Simulation summary

Zn12SeSTe10 (space group P1) was studied in DFT (r2SCAN), where its cell volume per atom equals 27.2 Å^3/atom.
Within hybrid DFT (HSE06), Ba2ZrSnO6 (space group P4/mmm) is found to have a theoretical widest DOS gap near the Fermi level EF of 3.842 eV and a theoretical energy gap between occupied and unoccupied states of 3.842 eV. Experiment gives BaZr0.5Sn0.5O3 (alloy, Pm-3m) a band gap of 4.2 eV (UV-vis diffuse reflectance at room temperature).
Within TPSS, neutral v_Re in MoReS2Te2 (space group Imm2) (24-atom simulation cell) is found to have an average DOS within approximately ±0.4 eV of the Fermi level of 0.403 states/eV per atom.
Within PET-OMat-S (machine-learned potential), a neutral As vacancy (site 2 of 2) in Al3PAs2 (space group P3m1) (54-atom cell, from the pure elements) is found to have a defect formation enthalpy ΔHf of 3.59 eV.
An atomically thin sheet of ZrS2 was studied in PBE0@PBE, where its E_vac − E_CBM equals 4.52 eV.
An atomically thin sheet of CdI2-type FeBr2 (4 monolayers) was studied in rev-vdW-DF2, where its work function Φ equals 5.42 eV.
Within DFT-LDA, a Sn2CdSeTe2(010) slab (space group P21/m) (4.4 Å thin film) is found to have an E_vac − E_CBM of 4.40 eV.
As_Se (next to 3 Ta) in TaSnSe4 (space group P-3m1) (x_As = 25%) was studied in PBE+D3(BJ), where its average DOS within approximately ±0.4 eV of the Fermi level equals 0.287 states/eV per atom.